DFT results

With DFT (PBEsol), we obtain for ErYZnCd (F-43m) an E_f of -0.37 eV/atom.
As measured, Li2CuO2 (Immm) has a density of 3.68 g/cm³ (single crystal, X-ray diffraction). Calculations on orthorhombic Li2CuO2 (Imm2) with DFT-LDA yield a ρ_calc of 3.723 g/cm3 and an average nearest-neighbour interatomic distance of 1.907 Å.
Experiment gives BaMoP2O8 (C2/m) an ordered moment of 1.42 μB (for Mo, with a calculated covalent form factor, at 1.5 K, by neutron diffraction, on a powder). Calculations on yavapaiite-type BaMoP2O8 (uniaxial strain ε = -1% along [001]) with DFT-LDA yield a maximum local spin moment of 1.544 Bohr magnetons.
With DFT (PBEsol), we obtain for orthorhombic WMoO6 (Amm2) (under 3 GPa) a conduction-band effective mass of 0.43 m_0.
With GFN1-xTB (tight binding), we obtain for SnSi3Ge4 (Cm) a V/N of 24.1 Å3/atom.
Calculations on orthorhombic Ti2NTe (Pmm2) (with the lattice vectors of Hf2NTe) with DFT (PBE) (remark: doubtful) yield a mean Fermi velocity ⟨v_F⟩ of 1.983 10⁵ m/s.
With DFT (PBEsol), we obtain for cubic MgAgZnSb (F-43m) a near-Fermi-level density of states (DOS, window half-width ≈ 0.2 eV) of 0.338 states/eV per atom and a mean Fermi velocity ⟨v_F⟩ of 9.143 10⁵ m/s.
Calculations on trigonal BaCd2Sb2 (P-3m1) (with the lattice vectors of BaCd2As2) with DFT (PBEsol) yield a lowest Γ-point phonon frequency excluding acoustic modes (imaginary reported as negative) of 50.01 cm-1.
With PET-MAD-S 1.6 (machine-learned potential), we obtain for rhombohedral Hg2AsBr (R3m) a V/N of 31.9 Å3/atom.
With r2SCAN meta-GGA, we obtain for tetragonal Si2CGe (I-42d) (biaxial ε_∥ = +1%, (001) plane) a length of lattice vector a of 5.021 Å, a c of 9.570 Å, a ρ_calc of 3.877 g/cm3, an average nearest-neighbour interatomic distance of 2.058 Å, a shortest C–neighbor distance in the first coordination shell of 1.956 Å and a longest C–X distance (X = first-shell neighbor) of 1.956 Å.
With DFT (PBE), we obtain for ScPb2NbO6 (Amm2) a V/N of 14.3 Å3/atom.
With DFT (PBEsol), we obtain for ZrTi7Si8 (Amm2) (-2.4% biaxial strain in the (100) plane, other dimensions held) (remark: doubtful) a strain energy per atom of 16.76 meV per atom.
Calculations on rhombohedral InGaS2 (R3m) (with the lattice vectors of InGaSe2) with HSE06@PBE yield a computed E_g of 1.07 eV.
With PET-OMat-S (machine-learned potential), we obtain for BaAu3Ga4 (P4/mmm) a lowest Γ-point phonon frequency excluding acoustic modes (imaginary reported as negative) of 43.92 cm-1.
With DFT (PBE), we obtain for ReMn3Zn4 (P4/mmm) (remark: doubtful: it includes the strain energy of another functional's geometry) an E_f of 0.14 eV/atom.
With PET-OMat-S (machine-learned potential), we obtain for Hf2ZrMoN4 (P3m1) a lowest Γ-point phonon frequency excluding acoustic modes (imaginary reported as negative) of 72.94 cm-1.